| Formula | Space group | System | Theory | Remark | Theoretical energy band gap [eV] | measured |
|---|---|---|---|---|---|---|
| AgAuGa₂Se₄ | I-4, #82 | - | HISS | - | 1.29 | - |
| titanium aluminide (TiAl) | P-6m2, #187 | - | hybrid DFT (HSE06) | - | 0.00 | TiAl (P4/mmm): band gap = 0 eV (metallic, no gap) |
| InN₂Sc | C2/m, #12 | uniaxial [001] strain of -1.2% | EV93 | - | 1.60 | - |
| Mg₂Pd₃Sc | P4/mmm, #123 | uniaxial [110] strain of +1.5% | r2SCAN+SOC | - | 0.00 | - |
| EuPtSiSn₂ | I4mm, #107 | - | HISS | - | 0.00 | - |
| RbPN2 | Fd-3m | - | hybrid DFT (HSE06) | - | 4.40 | - |
| Au₂Si₂Sr | I4/mmm, #139 | - | DFT (PBEsol) | - | 0.00 | - |
| Cu₂Ga₂SSe₃ | C2, #5 | - | optPBE-vdW | doubtful: the gap is so narrow that the bands may be crossed or inverted | 0.13 | CuGaS0.5Se1.5 (alloy, I-42d): optical gap = 1.67 eV (absorption) |
| NiAs-type titanium arsenide | P6₃/mmc, #194 | - | DFT (PBEsol) | - | 0.00 | - |
| titanium trisulfide (TiS₃) | Cmcm, #63 | (010) biaxial strain, ε∥ = +1.5%, ε⊥ = 0 | HSEsol | - | 1.00 | unstrained TiS3 (P21/m): band gap = 1.3 eV |
| CrIrTa₂ | P4/mmm, #123 | (001) biaxial strain, ε∥ = -3.6%, ε⊥ = 0 | DFT-LDA | - | 0.00 | - |
| NiPdSi₂ | P4/mmm, #123 | - | hybrid DFT (HSE06) | - | 0.00 | - |